Calculated properties

With SevenNet-0 (machine-learned potential), we obtain for Ag2Ga2SSe3 (C2) (+1.6% biaxial strain in the (001) plane) (remark: without LO-TO splitting) a highest phonon wavenumber at q = 0 (without LO–TO splitting) of 285 cm⁻¹. With TM, we obtain for LiAg3TiSe4 (P-43m, cubic) a formation enthalpy of -0.5 eV atom⁻¹. Calculations on Pb3GeSi10 (R3m, rhombohedral) with DFT (LDA) (remark: doubtful: it includes the strain energy of another functional's geometry) yield a formation enthalpy of 0.3 eV atom⁻¹. Calculations on BaSm2O3 (P-3m1, trigonal) (in the BaLa2O3 lattice) with MACE-MPA-0 (machine-learned potential) yield a lowest zone-center optical phonon frequency (negative if imaginary) of 53.48 cm⁻¹. Calculations on Hf2TiS6 (P-3m1, trigonal) ((0001) biaxial strain, ε = +1%) with HSE06+D3 yield an out-of-plane strain normal to (0001) of -0.310 %. With PET-OMAD-S (machine-learned potential), we obtain for γ-magnesium orthogermanate a cell volume per atom of 10 Å3/atom. When it is measured, the volume is 10.01 Å³/atom (diffraction). Calculations on KCdP (P6_3/mmc, hexagonal) with GAM yield a bulk modulus of 27 GPa. Calculations on Ge2Si (I4_1/amd, tetragonal) with sX-LDA yield a calculated minimum direct energy gap of 0.714 eV. With DFT (r2SCAN), we obtain for CaGeIn4Se8 (R3m) a crystallographic density D_x of 5.136 g/cm3, a mean nearest-neighbour (NN) spacing of 2.687 angstrom, a cell length a of 8.228 angstrom, a lattice constant c of 19.91 angstrom and a mean distance d_avg of the 4 nearest atoms from the Se site of 2.768 angstrom. With DFT (r2SCAN), we obtain for CsCu2VS4 (Ama2, orthorhombic) an effective mass of electrons of 3.14 m_0. Calculations on MnAlSi (I4mm, tetragonal) with LDA (VWN) (remark: doubtful) yield a hole eff. mass (directional harmonic avg.) of 1.067 m_0. With DFT (PBEsol), we obtain for SrMgCu2Ge2 (P-3m1, trigonal) a bulk modulus of 71 GPa. With optPBE-vdW, we obtain for Ta3NbRh4In2 (Amm2) an electronic density of states near the Fermi level (within about 0.4 eV) of 0.729 states/eV per atom and an excess enthalpy over a mechanical mixture of I4/mmm Ta2Rh2In and I4/mmm Nb2Rh2In of 0.779 meV atom⁻¹. With HSE06+BSE, we obtain for B3 beryllium sulfide (under uniaxial strain of -2% in the [001] direction) an E_X (lowest bright state) of 6.336 eV and a RI at 589 nm (incl. excitons) of 2.505. With hybrid DFT (HSE06), we obtain for ZrAgGa (Amm2) a formation enthalpy of -0.4 eV atom⁻¹. Calculations on Ti2HfSn (Cmcm, orthorhombic) with DFT (PBEsol) yield a ρ(300 K) of 50 μΩ·cm.